Computed values

[hybrid DFT (HSE06)] tetragonal GaSn₂Sb (I4̄2d), substitutional In on the Ga site (InGa), substitution level 1/8: DOS within ~0.4 eV of EF = 0.046 states/eV per atom
[DFT (PBEsol)] orthorhombic VPt₅Ni₆ (Immm): DOS within ~0.4 eV of EF = 1.390 states/eV per atom, modulus of rigidity (Hill average) = 98.02 GPa, VRH Young's modulus = 261.0 GPa, Poisson's ratio from the Hill-averaged bulk and shear moduli = 0.331, polycrystalline longitudinal elastic wave velocity vl = 5.054 km/s, polycrystalline transverse sound velocity = 2.538 km/s
[SG4] orthorhombic NbNiSi(001) (Pnma), 3.5 Å thick layer: DOS within ~0.2 eV of EF = 0.810 states/eV per atom
[r2SCAN+D3(BJ)-ATM] orthorhombic La₃InGe(110) (Fmmm), 11.6 Å thick layer: DOS within ~0.2 eV of EF = 0.888 states/eV per atom
[hybrid DFT (HSE06)] tetragonal HfCo₂B₂ (I4/mmm): DOS within ~0.2 eV of EF = 0.242 states/eV per atom
[GLLB-SC] trigonal CdI₂ (cadmium(II) iodide) (P3̄m1), two-dimensional structure, N = 3 layers: calculated direct gap Eg,dir = 3.872 eV [measured: CdI2 (P63mc): smallest direct gap = 3.8 eV (at an unstated temperature, by optical reflectivity, on a single crystal)]
[hybrid DFT (HSE06)] tetragonal YAu₄Sn (P4/mmm), neutral Y vacancy (VY), relative to the pure elements, supercell of 24 atoms (remark: doubtful: it includes the strain energy of another functional's geometry): formation enthalpy = 3.88 eV
[DFT (r2SCAN)] rhombohedral RbAu₃Si (R3m): bulk modulus B = 66 GPa